Simulation summary

PtGe₂Se₃ (Immm, #71) by SevenNet-l3i5 (machine-learned potential) (remark: without LO-TO splitting) => maximum zone-center phonon frequency (no LO-TO splitting) 150 cm-1
rutile molybdenum dioxide, under uniaxial strain of -3% in the [110] direction, other dimensions fixed by DFT (PBE) => average distance from each atom to its closest neighbor 1.987 Å, shortest Mo nearest-neighbour distance 1.960 Å, distance from molybdenum to the furthest atom in its first coordination sphere 2.052 Å
W₂MoSi₆ (C222, #21), ε_biax = +1% in the (001) plane by DFT (PBEsol) => mean atomic volume 13.5 Å^3/atom
MoAg (Cmmm, #65), ε_biax = +1.6% in the (001) plane by DFT (PBE) => electronic DOS in a window of about ±0.2 eV centered on the Fermi energy 0.695 states/eV per atom, mean Fermi velocity ⟨v_F⟩ 5.714 10⁵ m/s
MgInAlO₄ (R3m, #160), +1.6% biaxial strain parallel to (0001), zero out-of-plane strain by DFT (PBEsol) => computed minimum direct energy gap 2.579 eV
Hf₃NbN₄ (P1̄, #2), C2/m configuration, 42% heteroatomic pairs by DFT (PBE) => mean atomic volume 11.5 Å^3/atom
wurtzite indium arsenide (P6₃mc, #186), ε_biax = +1% in the (0001) plane by HSE06 hybrid DFT => computed minimum direct energy gap 0.469 eV; vs measured: InAs (wurtzite, P63mc): band gap = 0.44 eV (nanostructure, 300 K, polarized photocurrent spectroscopy)
Heusler LaCu₂In by DFT (PBEsol) => a 6.775 Å, ρ 8.134 g cm⁻³, average distance from each atom to its closest neighbor 2.934 Å, shortest In nearest-neighbour distance 2.934 Å, distance from indium to the furthest atom in its first coordination sphere 2.934 Å; vs measured: a = 6.856 Å (diffraction)
zirconium diselenide, freestanding sheet, uniaxial ε = -1.2% along the shortest lattice translation by DFT (PBE) (remark: without LO-TO splitting) => maximum zone-center phonon frequency (no LO-TO splitting) 252 cm-1
platinum disulfide (P3̄m1, #164), under uniaxial strain of +3% in the [11̄00] direction, other dimensions fixed by PBE+D3(BJ) => strain energy per atom 10.60 meV per atom, tension-positive uniaxial stress 6.520 GPa
HfWN₂ (P6̄, #174) by WC => electronic DOS in a window of about ±0.4 eV centered on the Fermi energy 0.158 states/eV per atom
AlSbP₂Br₂ (P2/m, #10) by PET-MAD-S 1.6 (machine-learned potential) => isotropic shear modulus μ (Hill approximation) 23.94 GPa, E_Hill 60.30 GPa
RhPd (P4/mmm, #123), under uniaxial strain of -3.6% in the [110] direction, other dimensions fixed by SCAN => electronic DOS in a window of about ±0.2 eV centered on the Fermi energy 1.581 states/eV per atom, mean Fermi velocity ⟨v_F⟩ 3.879 10⁵ m/s, strain energy per atom 21.52 meV per atom, tension-positive uniaxial stress -13.71 GPa
YbReMnSb₂ (P3m1, #156), under uniaxial strain of +1.5% in the [0001] direction, other dimensions fixed by SCAN (remark: doubtful; 4f moments left out) => electronic DOS in a window of about ±0.2 eV centered on the Fermi energy 0.589 states/eV per atom, spin polarization ratio near the Fermi energy 43.27 %, largest atomic spin magnetic moment 3.278 Bohr magnetons
La5Sn3 (P63/mcm) by DFT (PBE) (remark: doubtful: it includes the strain energy of another functional's geometry) => heat of formation -0.66 eV per atom
PtSn₄ (Ccce, #68), +1.5% axial strain in the [001] direction by r2SCAN meta-GGA (remark: doubtful: the k-mesh, or the interpolation on it, may be too coarse) => strain energy per atom 1.863 meV per atom, tension-positive uniaxial stress 1.705 GPa